DFT results

Compound; Space group; Case; Theory; Remark; Calculated band gap [eV]; experimental value
Ba₄Sn₃O₁₀; I4/mmm; -; hybrid DFT (HSE06); -; 3.13; -
Cu₂Sn₂AsBiSb₂; C2; -; DFT (LDA); doubtful: it relaxed to a cell whose proportions differ from the given one's by over 8%; 0.00; -
Hg₃Te₂Cl₂; I2₁3; -; hybrid DFT (HSE06); -; 2.87; band gap = 2.63 eV (295 K, absorption edge)
Ga₂TeSe; P-6m2; -; DFT (LDA); doubtful: the gap is so narrow that the bands may be crossed or inverted; 0.06; GaTe0.5Se0.5 (alloy, monoclinic, C2/m): band gap = 1.8 eV (nanostructure, photoluminescence)
SnGeSi; P-1; -; LAK; -; 0.46; -
aluminum monotelluride (AlTe); R-3m; -1.5% biaxial strain parallel to (0001); evGW0@r2SCAN; -; 1.82; -
SrSb3; C2/m; -; r2SCAN+D3(BJ); -; 0.00; -
tetragonal rutile stannic oxide; -; biaxially strained by +1.5% in the (100) plane, cell otherwise fixed; QSGW; -; 3.46; unstrained SnO2 (rutile, P42/mnm): band gap = 3.6 eV (direct, low temperature)
barium monoaluminate (BaAl₂O₄); Ama2; -; hybrid DFT (HSE06); -; 5.59; BaAl2O4 (P63): band gap = 5.8 eV (approximate)
CuScCl₄; I-4; constrained to the CuInCl₄ lattice; hybrid DFT (HSE06); doubtful: it relaxed to a cell whose proportions differ from the given one's by over 8%; 4.02; -
La₂CaAl; P4mm; -; DFT (r2SCAN); -; 0.00; -
BaSrCu₂Ga₂; P-3m1; -; DFT-PBEsol; -; 0.00; -
ScAl3N4; Amm2; -; QSGW; -; 5.02; -
MgAl2GeN4; I-42m; -; DFT-PBEsol; -; 3.28; -
cadmium diarsenide (CdAs₂); I4₁22; -; hybrid DFT (HSE06); -; 0.97; band gap = 1.0 eV (approximate value, crystalline)
CuHg2BS4; I-4; +1.5% uniaxial strain along [100], other dimensions held; HSE12s; -; 1.32; -